First-principles data

formula & space group & case & theory & remark & cell volume per atom [Å^3/atom] & lab value \\
\hline
CrTiSi$_3$C$_5$ & P3m1 & (0001)-plane biaxial strain: -0.5% & HSE06 & - & 11 & - \\
Cd$_2$HgZnSe$_4$ & R3m & - & PET-MAD-S 1.6 (machine-learned potential) & - & 27 & - \\
Cs$_3$TaS$_4$ & I$\bar{4}$3m & - & PBEsol & - & 36 & Cs3TaS4 (Pnma): volume = 35.46 Å³/atom (153 K, diffraction) \\
Y$_2$RuCoZn & Imm2 & - & HSEsol & - & 18 & - \\
NbRh & P4/mmm & (100)-plane biaxial strain: +1.6% & HSE06 & - & 16 & unstrained NbRh (P4/mmm): volume = 15.38 Å³/atom (diffraction) \\
Zn$_3$CdSeS$_2$Te & Cm & - & Stillinger-Weber (force field) & - & 24 & - \\
Sb$_4$Se$_4$TeS & P2/m & - & rev-vdW-DF2 & - & 28 & - \\
TiSi2Se6 & P-31m & - & r2SCAN & - & 21 & - \\
RbCdP & P6$_3$/mmc & - & r2SCAN+rVV10+SOC & - & 29 & - \\
Hf$_2$GaZn$_3$ & R$\bar{3}$m & - & PBEsol & - & 16 & - \\
Hf$_4$TeS & Amm2 & - & PBEsol & - & 21 & - \\
SrPt$_2$SiAl & I$\bar{4}$m2 & - & rev-vdW-DF2 & - & 19 & - \\
BaNi$_2$Pb$_2$O$_7$ & I4/mmm & - & HISS & not the ground state & 13 & - \\
CoIr3Sb4S4 & R3 & - & r2SCAN+rVV10 & - & 18 & - \\
CaLaSi$_2$ & Pmc2$_1$ & - & MACE-MPA-0 (machine-learned potential) & - & 25 & - \\
Ga$_2$Al$_2$As$_3$Sb & Cmm2 & uniaxial strain ε = +1% along [010] & MACE-MPA-0 (machine-learned potential) & - & 25 & - \\
TiHfZn$_4$ & F$\bar{4}$3m & - & PBEsol & - & 15 & - \\
SrNi2Si2 & I4/mmm & - & HSE06 & - & 17 & - \\
ZrTi$_3$Te$_8$ & R$\bar{3}$m & uniaxial strain ε = -1% along [1$\bar{1}$00] & rVV10 & - & 30 & - \\
TaNbSi$_3$C$_5$ & P3m1 & P = 6 GPa & PBEsol & - & 11 & - \\
Ta$_2$WGeSi$_5$ & C2 & - & PET-OMat-S (machine-learned potential) & - & 15 & - \\
NbMo$_5$Pt$_2$ & P$\bar{4}$m2 & - & BEEF-vdW & - & 16 & - \\
B2 RuAl & Pm$\bar{3}$m & (110)-plane biaxial strain: +0.5% & vdW-DF-cx & - & 14 & unstrained RuAl (Pm-3m): volume = 13.39 Å³/atom (diffraction) \\
In$_4$GaP$_4$Sb & Imm2 & - & HSE06 & - & 26 & - \\